First-principles data

r2SCAN+rVV10 gives CPN3 (space group P212121) a volumetric mass density of 2.67 g/cm³, a decomposition energy ΔE_d (compound minus competing phases) of 87 meV/atom and a cohesion energy of 5.30 eV atom⁻¹.

r2SCAN meta-GGA predicts that Ti3VFe4Sb4 (space group Pm) has a shear modulus of elasticity of 37 GPa and a Young's modulus (Y) of 97 GPa.

r2SCAN+rVV10 gives BiScIrO6 (space group Pnc2) a volumetric mass density of 8.13 g/cm³, a decomposition energy ΔE_d (compound minus competing phases) of 66 meV/atom, a cohesion energy of 5.25 eV atom⁻¹ and a DOS(E_F) of 0.24 per eV per atom.

G0W0 from HSE06 with spin-orbit coupling gives thallium bismuth selenide (space group P6₃/mmc) a signed inversion gap at the G0W0 level (negative when bands are inverted) of 0.28 eV and an energy margin of the class assignment at the G0W0 level of 0.28 eV.

r2SCAN meta-GGA gives RbPO3 (space group P21/c) a heat of formation of -2.45 eV atom⁻¹. In experiments on it, the formation enthalpy is -1237 kJ/mol (298.15 K, National Bureau of Standards evaluation of decomposition pressures).

r2SCAN meta-GGA gives ZnGa₂SiO₆ (space group P2/m) a heat of formation of -2.26 eV atom⁻¹.

r2SCAN meta-GGA predicts that MgBeH₄ (space group I4₁/a) has a mean reaction energy for full H₂ release of 0.54 eV per molecule and a theoretical gravimetric H₂ release capacity of 10.80 %.

r2SCAN+U gives Al₃MoO₆ (space group Pna2₁) a calculated E_g^dir of 4.15 eV.

r2SCAN meta-GGA gives MoNi₄P (space group Pnma) a maximum local magnetic moment of 0.55 Bohr magnetons, a saturation magnetization of 0.17 T, an absolute value of the spin polarization at E_F of 4 % and an energy advantage of parallel spin alignment over the best alternative arrangement of 4 meV per magnetic atom.

r2SCAN meta-GGA gives VRuAs(110) surface (space group F4̄3m) a work function of 4.24 eV.

r2SCAN+rVV10 predicts that SiB2O5 (space group P4122) (no spin) has an average volume per atom of 12.4 A^3/atom.

r2SCAN+U gives Cu5FeAlRh5O13 (space group P3m1) (remark: the magnetic order is undecided) a total magnetic moment per atom of 0.00 μB/atom.

DFT (PBEsol) predicts that YCoC (space group P4₂/mmc) (remark: the magnetic order is undecided) has a maximum local magnetic moment of 0.33 Bohr magnetons, a saturation magnetization of 0.09 T, an absolute value of the spin polarization at E_F of 36 % and an energy advantage of parallel spin alignment over the best alternative arrangement of -2 meV per magnetic atom.

r2SCAN+rVV10 predicts that PdIn₂SiSe₆ (space group I4₁/amd) has an average volume per atom of 24.2 A^3/atom.

r2SCAN meta-GGA gives Mg₅B₄ (space group Immm) a volumetric mass density of 2.27 g/cm³, a decomposition energy ΔE_d (compound minus competing phases) of 139 meV/atom, a cohesion energy of 3.68 eV atom⁻¹ and a DOS(E_F) of 0.22 per eV per atom.

r2SCAN meta-GGA gives LaYIrO₅ (space group C2/m) a volumetric mass density of 7.22 g/cm³ and a cohesion energy of 6.36 eV atom⁻¹.

DFT (PBEsol) gives La₂PdGe₂ (space group I4₁md) a total magnetic moment per atom of 0.00 μB/atom.

r2SCAN+rVV10 gives ScNbF₇ (space group I4/mmm) a heat of formation of -3.75 eV atom⁻¹.

r2SCAN+rVV10 predicts that Cd₃Sb₂S(101̄2) surface (space group P6̄m2) has a surface energy σ of 0.37 J/m².

r2SCAN meta-GGA gives CoGeS3 (space group Cc) a bulk elastic modulus of 36 GPa.

r2SCAN meta-GGA predicts that gadolinium pyrosilicate(101̄) surface (space group P2₁/c) has an ionization energy of 7.22 eV.

r2SCAN meta-GGA predicts that Ge₂TcO₆ (space group P3̄1m) (remark: with a gain too small to trust) has a magnitude of the spin-spiral wave vector q of 607 ° per nm, a modulation period of the spiral spin structure of 6 Å and an angular deviation δθ from collinearity for the nearest twisted spin pair in the magnetic spiral of 27 deg.

r2SCAN meta-GGA predicts that MgRu (space group P4₁) (remark: the magnetic order is undecided) has a maximum local magnetic moment of 0.33 Bohr magnetons, a saturation magnetization of 0.00 T, an absolute value of the spin polarization at E_F of 0.00 % and an energy advantage of parallel spin alignment over the best alternative arrangement of -2 meV per magnetic atom.

r2SCAN meta-GGA gives YInN2 (space group R3m) a volumetric mass density of 6.30 g/cm³, a decomposition energy ΔE_d (compound minus competing phases) of 69 meV/atom, a cohesion energy of 4.99 eV atom⁻¹ and a DOS(E_F) of 0.17 per eV per atom.

r2SCAN meta-GGA predicts that BaTi₄Cu₂ (space group P4/mmm) has an average volume per atom of 22.1 A^3/atom.

r2SCANh gives Ba₃P₂F₄ (space group C222) a heat of formation of -3.12 eV atom⁻¹.

r2SCAN+rVV10 predicts that Ru₂AgP₃ (space group P2₁/m) (no spin) has an average volume per atom of 14.8 A^3/atom.

r2SCAN meta-GGA gives KCu₂Ni₂S₃ (space group P4mm) (remark: the magnetic order is undecided) a maximum local magnetic moment of 1.01 Bohr magnetons, a saturation magnetization of 0.00 T, an absolute value of the spin polarization at E_F of 0.00 % and an energy advantage of parallel spin alignment over the best alternative arrangement of -3.5 meV per magnetic atom.

r2SCAN meta-GGA predicts that WSi (space group Pnma) has an average volume per atom of 15.0 A^3/atom.

r2SCAN+rVV10 predicts that CoInIrS₄ (space group I4̄2d) (remark: the magnetic order is undecided) has a total magnetic moment per atom of 0.11 μB/atom.

r2SCAN+U gives TiRu₃O₆ (space group P1̄) a heat of formation of -1.66 eV atom⁻¹.

DFT (PBEsol) gives Cm₂Zr₂O₇ (space group Fd3̄m) a ΔE(f → empty bands) in the Hubbard-I limit of 5.6 eV.